Calculations on monoclinic ordered Hf0.25Ti0.75O2 (P2/m, No. 10) with DFT (PBEsol) yield a calculated widest DOS gap near the Fermi level E_F of 1.977 eV and a calculated ε(lowest unoccupied) − ε(highest occupied) of 1.977 eV.

With HSE06 hybrid DFT, we obtain for trigonal Ge2Si (P3m1, No. 156) a calculated widest DOS gap near the Fermi level E_F of 0.646 eV and a calculated ε(lowest unoccupied) − ε(highest occupied) of 0.646 eV.

Calculations on In2GaAl3N6 (Cm) with HSE06@PBE yield a calculated widest DOS gap near the Fermi level E_F of 2.870 eV and a calculated ε(lowest unoccupied) − ε(highest occupied) of 2.870 eV.

With DFT-LDA, we obtain for trigonal AlBN2 (P3m1, No. 156) a calculated widest DOS gap near the Fermi level E_F of 3.685 eV and a calculated ε(lowest unoccupied) − ε(highest occupied) of 3.685 eV.

Calculations on an As dopant on a Te site (As_Te) (site 1 of 4) in monoclinic Ga3SeTe2 (Cm, No. 8) (25% As) with DFT-LDA yield a calculated widest DOS gap near the Fermi level E_F of 0.389 eV and a calculated ε(lowest unoccupied) − ε(highest occupied) of 0.000 eV. Measurements on Ga3SeTe2 (alloy, C2/m) find a band gap of 1.78 eV (nanostructure, room-temperature photoluminescence).

With HSE03, we obtain for a neutral S vacancy (site 3 of 6) in Ga3AlS6 (Cm) (30-atom cell) a calculated widest DOS gap near the Fermi level E_F of 1.500 eV and a calculated ε(lowest unoccupied) − ε(highest occupied) of 1.500 eV.

With DFT (PBEsol), we obtain for a neutral Ag-on-Al antisite defect (Ag_Al) in chalcopyrite silver aluminum sulfide (I-42d, No. 122) (32-atom cell) a calculated widest DOS gap near the Fermi level E_F of 1.823 eV and a calculated ε(lowest unoccupied) − ε(highest occupied) of 0.000 eV. Experiment gives undoped AgAlS2 (I-42d) a band gap of 3.19 eV (single crystal, 300 K, thermoreflectance).

Calculations on a N dopant on an O site (N_O) (3-fold site) in orthorhombic ordered Zr0.75Ti0.25O2 (Fmm2, No. 42) (1 in 16) with r2SCAN meta-GGA yield a calculated widest DOS gap near the Fermi level E_F of 1.933 eV and a calculated ε(lowest unoccupied) − ε(highest occupied) of 1.933 eV.

With HSE06 hybrid DFT, we obtain for rhombohedral ordered Sc0.5In0.5N (R-3m, No. 166) (under +1.6% of biaxial strain in the (0001) plane ({111} on the underlying cubic axes)) a calculated widest DOS gap near the Fermi level E_F of 3.180 eV and a calculated ε(lowest unoccupied) − ε(highest occupied) of 3.180 eV.

Calculations on hexagonal tungsten diselenide (WSe2) (P63/mmc, No. 194) (under -3% of biaxial strain in the (0001) plane) with GFN1-xTB (tight binding) yield a calculated widest DOS gap near the Fermi level E_F of 1.171 eV and a calculated ε(lowest unoccupied) − ε(highest occupied) of 1.171 eV. In the lab, unstrained WSe2 (P63/mmc) shows a band gap of 1.2 eV (indirect).

Calculations on cubic ordered Ga0.75Al0.25N (P-43m, No. 215) with WC yield a calculated widest DOS gap near the Fermi level E_F of 2.295 eV and a calculated ε(lowest unoccupied) − ε(highest occupied) of 2.295 eV. In experiments on Ga0.75Al0.25N (alloy, amorphous), the optical gap is 4.1 eV (film, from transmission cutoff near 300 nm, UV-visible transmission).

With DFT-LDA, we obtain for monoclinic ordered CdSe0.2Te0.8 (Cm, No. 8) a calculated widest DOS gap near the Fermi level E_F of 0.218 eV and a calculated ε(lowest unoccupied) − ε(highest occupied) of 0.218 eV. Measurements on CdSe0.2Te0.8 (alloy, F-43m) find a band gap of 1.43 eV (photoluminescence).

Calculations on a neutral In vacancy (V_In) (site 1 of 2) in orthorhombic AlAs3GaIn (Pmm2, No. 25) (24-atom cell) with r2SCAN meta-GGA yield a calculated widest DOS gap near the Fermi level E_F of 0.848 eV and a calculated ε(lowest unoccupied) − ε(highest occupied) of 0.000 eV.

Calculations on monoclinic N4NbO4Ta3 (Cm, No. 8) with PBE0@PBE yield a calculated widest DOS gap near the Fermi level E_F of 4.046 eV and a calculated ε(lowest unoccupied) − ε(highest occupied) of 4.046 eV.

With GFN1-xTB (tight binding), we obtain for a neutral S vacancy (V_S) in 2H-tungsten disulfide (under +2% of biaxial strain in the (0001) plane, 24-atom cell) a calculated widest DOS gap near the Fermi level E_F of 0.237 eV and a calculated ε(lowest unoccupied) − ε(highest occupied) of 0.237 eV. Experiment gives undoped WS2 (2H, P63/mmc) a band gap of 1.35 eV.

With HSE06@PBE, we obtain for a S dopant on a Se site (S_Se) in pseudocubic cadmium indium selenide (1 in 16) a calculated widest DOS gap near the Fermi level E_F of 1.664 eV and a calculated ε(lowest unoccupied) − ε(highest occupied) of 1.664 eV. As measured, undoped CdIn2Se4 (P-42m) has a band gap of 1.55 eV (photocurrent spectral response in a photoelectrochemical cell).